With HSEsol, we obtain for AsCdP [No. 24] a theoretical electronic band gap of 1.16 eV. With DFT-HSE06, we obtain for 2H-copper scandium oxide a theoretical Eg^dir of 3.75 eV. Experimentally, CuScO2 (3-layer polytype, R-3m) has an optical gap of 3.88 eV (powder, UV-vis absorption spectra). Calculations on the (331) NiTi2 surface [No. 227] with DFT-r2SCAN yield a surface energy γ of 2.24 J m-2. With r²SCAN+D4, we obtain for AuSSb [No. 29] a bulk modulus K of 35 GPa. With DFT-HSE06, we obtain for cubic SrTiO3 [Pm-3m] a theoretical Eg^dir of 3.73 eV. As measured, SrTiO3 (Pm-3m) has a smallest direct gap of 3.75 eV (cubic perovskite, Γ-Γ). With DFT-r2SCAN, we obtain for BaAg4Ga2 [Cmmm] a formation energy from the elements of -0.23 eV per atom. Calculations on Cr2O5P [No. 15] with r²SCAN+U yield a formation energy from the elements of -2.33 eV per atom. With Boltzmann equation in r²SCAN+rVV10, with Cs's mass set to 300, we obtain for Cs2MnTe2 [Ibam] (temperature: 300, mass of: Cs, mass: 300.0) a r²SCAN BTE mode-averaged phonon linewidth normalized by frequency at 300 K with mass substitution on one element of 4.59 %, a wave-like tunneling fraction of the lattice thermal conductivity at 300 K from the Boltzmann transport equation in r2SCAN with the mass of one element altered of 8.90 %, a four-phonon contribution to the total scattering rate of heat-carrying phonons at 300 K with one element's mass modified (BTE, r2SCAN) of 10.5 % and a phonon MFP at 50% κL accumulation at 300 K from the r2SCAN BTE with the atomic mass of one element modified of 21.5 nm. Calculations on CdDyGa [No. 189] with DFT-r2SCAN yield a shear modulus of 55 GPa and a Young's modulus of elasticity of 134 GPa. With an optimally tuned hybrid with spin-orbit coupling, we obtain for Ca2AlNbO6 [P21/c] a theoretical electronic band gap of 5.86 eV. With DFT-HSE06, we obtain for CuRbSe4Sm2 [No. 63] a HSE06 birefringence at 248 nm of 0.401 and a HSE06 refractive index at 248 nm of 2.34. Calculations on lisiguangite (BiCuPtS3) with DFT-r2SCAN yield a theoretical electronic band gap of 0.68 eV. Calculations on ErNaO6Ti2 [No. 31] with r²SCAN+rVV10 (remark: without LO-TO splitting) yield an ω_max(Γ) of 812 1/cm. With DFT-r2SCAN, we obtain for the (100) surface of Cd6PdO8 [Fm-3m] a surface energy γ of 0.88 J m-2. With r²SCAN+rVV10, we obtain for Na4O5U [No. 87] a bulk modulus K of 64 GPa. With DFT-r2SCAN, we obtain for C2Hf3N [No. 71] a root-mean-square Fermi speed ⟨v_F²⟩^(1/2) of 9.44 10⁵ m/s, an intraband plasma frequency for a-axis polarisation of 5.62 eV, a plasma frequency along the b axis of 6.11 eV and a c-axis plasma energy ħω_p of 5.58 eV. Calculations on cubic barium ruthenate with DFT-r2SCAN yield a largest atom-resolved magnetic moment of 1.23 μ_B, a saturation magnetization of 0.39 T, an absolute value of the spin polarization at EF of 59 % and an energy of the lowest non-ferromagnetic order relative to the ferromagnetic state of 24 meV per magnetic atom. In experiments on it, the saturation moment per atom is 0.16 μB (3C cubic perovskite). Calculations on PdSSe [No. 19] with HSE06, on the structure from r²SCAN+rVV10 yield a HSE06 electronic dielectric constant of 10.51. Calculations on anti-Th3P4-type Bi3La4 with PBEsol, Reuss's bound at 300 K yield a Reuss lower bound on the bulk modulus at T = 300 K from GGA-PBEsol of 52.7 GPa. Calculations on AsOY2 [No. 166] with DFT-r2SCAN yield a crystal density of 5.90 g/cc, a ΔE vs. competing phases of 279 meV per atom, a cohesion energy of 5.73 eV per atom and a density of states at the Fermi energy of 0.36 per eV per atom. With r²SCAN+rVV10, we obtain for wurtzite cadmium sulfide [No. 186] a volume of 25.0 A^3/atom. Experimentally, it has a volume of 25.12 Å³/atom (diffraction). Calculations on O6PtSr4 [No. 167] with r²SCAN+rVV10 yield a crystal density of 6.60 g/cc, a ΔE vs. competing phases of -83 meV per atom and a cohesion energy of 5.37 eV per atom. Calculations on mercury indium sulfide thiospinel (temperature: 300, grain: 20, mass of: Hg, mass: 24.3) with Boltzmann equation in r²SCAN, with Hg's mass set to 24.3 yield a mean LTC at 300 K and 20 nm grain size from BTE calculations with the r2SCAN meta-GGA after changing one element's atomic mass of 1.17 W m⁻¹ K⁻¹. Calculations on Ag2AsCuSe4 [No. 82] with DFT-r2SCAN yield a crystal density of 5.72 g/cc, a ΔE vs. competing phases of 20 meV per atom and a cohesion energy of 2.96 eV per atom.